DFT results

According to DFT-PBEsol, ordered Si0.5Ge0.5 (space group #160) (ε_biax = +0.5% in the (0001) plane) has an a of 7.875 Å, a c-axis lattice parameter of 9.584 Å, a ρ of 3.899 g/cm3, a mean nearest-neighbor separation of 2.387 Å, a shortest Si–X distance (X in the first shell) of 2.374 Å and a longest Si bond length in the first coordination shell of 2.407 Å.
At the PBE+U level, CrMn9O16V2 (space group #12) shows an a of 19.93 Å, a unit-cell parameter b of 6.349 Å, a c-axis lattice parameter of 5.417 Å and a lattice angle β of the conventional cell of 101.3 °.
At the PBE+D3(BJ) level, β-BiI (space group #12) shows an a of 14.55 Å, a unit-cell parameter b of 4.371 Å, a c-axis lattice parameter of 10.48 Å, a ρ of 7.077 g/cm3, a mean nearest-neighbor separation of 3.088 Å and a lattice angle β of the conventional cell of 108.9 °. Experimentally, BiI (C2/m) has a = 14.213, b = 4.423, c = 19.939 Å (single crystal, 295 K, single-crystal X-ray diffraction, on the paper's own axes).
According to DFT (LDA), Ba2BiO6Ta (space group #123) has an a of 4.242 Å, a c-axis lattice parameter of 8.526 Å, a ρ of 8.232 g/cm3, a mean nearest-neighbor separation of 2.235 Å, a shortest O–X distance (X in the first shell) of 1.917 Å and a longest O bond length in the first coordination shell of 2.121 Å.
According to DFT-PBEsol, CHfNZr (space group #160) (ε_biax = -3% in the (0001) plane) has an a of 3.144 Å, a c-axis lattice parameter of 16.20 Å, a ρ of 10.62 g/cm3, a mean nearest-neighbor separation of 2.249 Å, a shortest Hf–X distance (X in the first shell) of 2.237 Å and a longest Hf bond length in the first coordination shell of 2.252 Å.
At the DFT-PBE level, CaO6SrTi2 (space group #123) shows an a of 5.536 Å, a c-axis lattice parameter of 3.912 Å, a ρ of 4.424 g/cm3 and a mean nearest-neighbor separation of 2.118 Å.
According to DFT-PBE, CuIrNiRu (space group #25) (ε_[100] = -1%, uniaxial) has an a of 2.660 Å, a unit-cell parameter b of 3.735 Å, a c-axis lattice parameter of 5.186 Å, a ρ of 13.40 g/cm3, a mean nearest-neighbor separation of 2.572 Å and a shortest Ni–X distance (X in the first shell) of 2.574 Å.
According to DFT-PBEsol, In2GaAlSe6 (space group R3) (+1.5% uniaxial strain along [0001]) has an a of 6.629 Å, a c-axis lattice parameter of 18.32 Å, a ρ of 5.716 g/cm3, a mean nearest-neighbor separation of 2.577 Å, a shortest Ga–X distance (X in the first shell) of 2.563 Å and a longest Ga bond length in the first coordination shell of 2.627 Å.
According to DFT-PBE, AlGaInO6Sc (space group #146) has an a of 5.221 Å, a c-axis lattice parameter of 13.92 Å, a ρ of 5.344 g/cm3, a mean nearest-neighbor separation of 1.984 Å, a shortest In–X distance (X in the first shell) of 2.105 Å and a longest In bond length in the first coordination shell of 2.313 Å.
At the DFT-PBEsol level, FeSb2 (space group #58) (ε_biax = -0.75% in the (010) plane) shows an a of 5.732 Å, a unit-cell parameter b of 6.447 Å, a c-axis lattice parameter of 3.095 Å, a ρ of 8.693 g/cm3, a mean nearest-neighbor separation of 2.522 Å and a shortest Sb–X distance (X in the first shell) of 2.522 Å. When FeSb2 (Pnnm) is measured, a = 5.833, b = 6.538, c = 3.197 Å (diffraction, on the paper's own axes). When unstrained FeSb2 (loellingite, Pnnm) is measured, the density is 8.16 g/cm³ (298 K).
At the DFT (r2SCAN) level, Al8CuMo2Ru (space group #25) (ε_biax = -1% in the (001) plane) shows an a of 2.754 Å, a unit-cell parameter b of 4.332 Å, a c-axis lattice parameter of 17.53 Å, a ρ of 4.546 g/cm3, a mean nearest-neighbor separation of 2.553 Å and a shortest Ru–X distance (X in the first shell) of 2.491 Å.
According to DFT-PBEsol, AlCo2IrTi2 (space group #38) has an a of 3.860 Å, a unit-cell parameter b of 3.763 Å, a c-axis lattice parameter of 10.84 Å, a ρ of 9.130 g/cm3, a mean nearest-neighbor separation of 2.522 Å and a shortest Al–X distance (X in the first shell) of 2.585 Å.